Ca1 Cu1 N1 (P42/mmc) by DFT (r2SCAN) => field gradient Vzz (Ca) -2.66 ×10²¹ V/m², field gradient's asymmetry (Ca) 0.00, quadrupole coupling size (Ca) 2.63 MHz, highest NQR line (Ca) 0.563 MHz, field gradient Vzz (Cu) -10.6 ×10²¹ V/m², field gradient's asymmetry (Cu) 0.19
Ba2NiSb2 (C2/m) by r²SCAN+rVV10 => mean interband ε2 from 800 to 2500 nm 11
Cs2AgNbSe4 (Fddd) by r²SCAN+rVV10 => band centre from the valence band top (filled shells, Se 4p) -1.80 eV
BaSr2Sb2 (P-3m1) by r²SCAN+rVV10 => mean Bader basin volume (Ba) 31.9 Å³, mean Bader basin volume (Sr) 24.0 Å³, mean Bader basin volume (Sb) 65.2 Å³
In1 Sr1 (Pmma) by DFT (r2SCAN) => nearest neighbours (Sr–In) 3.44 Å
Hg2 In1 Na1 S4 (I-42m) by r²SCAN+rVV10 => electron mass (in the ab plane) 0.15 m_e, electron mass (along c) 0.16 m_e
Cl8 Ir1 K3 Sn1 (Pmn21) by r²SCAN+rVV10 => calculated band gap 2.00 eV
ZrTiO4 (Cmmm) by DFT (r2SCAN) => formation energy -3.46 eV/atom; vs observed: ZrTiO4 (alloy, Pbcn): formation enthalpy -2024 kJ/mol (298.15 K, oxide-melt solution calorimetry)
Al3 Hf2 Ru1 (R-3m) by DFT (r2SCAN) => permittivity at 633 nm (ε1) -3.8, permittivity at 633 nm (ε2) 19
MnMoSe4 (P-6m2) by r²SCAN+rVV10 => formation energy -0.64 eV/atom
CaGd4ON4 (I4/m) by DFT (r2SCAN) => mean electron effective mass 0.26 m_e
As1 Cr3 (Pm-3n) by DFT (r2SCAN) => log moment slope with log volume 3.04, hydrostatic bulk modulus 47.0 GPa
Al2 Ba1 O6 Ti1 (C2/c) by DFT (r2SCAN) => quadrupole coupling size (Al) 2.60 MHz, highest NQR line (Al) 0.748 MHz, field gradient Vzz (Ti) -5.73 ×10²¹ V/m², field gradient's asymmetry (Ti) 1, quadrupole coupling size (Ti) 34.2 MHz, highest NQR line (Ti) 6.55 MHz
Ti5Ir4Ga (P4/mmm) by DFT (r2SCAN) => resistivity times mean free path along worst axis 19.8 ×10⁻¹⁶ Ω m², spin polarisation of current 3 %
C22H24CuN6O10 (P-1) by r²SCAN + SOC => orbital moments (spins along [1 0.83 0.35], Cu) 0.022 μB, orbital moments (spins along [−0.83 1 −0.34], Cu) 0.025 μB
Cr1 O8 Rb1 S2 (P-3) by r²SCAN+U => electrons per atom (filled shells, Rb 4p) 6.0, band centre from the valence band top (filled shells, Rb 4p) -8.40 eV, electrons per atom (filled shells, Cr 3d) 4.0, band centre from the valence band top (filled shells, Cr 3d) -2.30 eV, electrons per atom (filled shells, S 3p) 1.2, band centre from the valence band top (filled shells, S 3p) -6.68 eV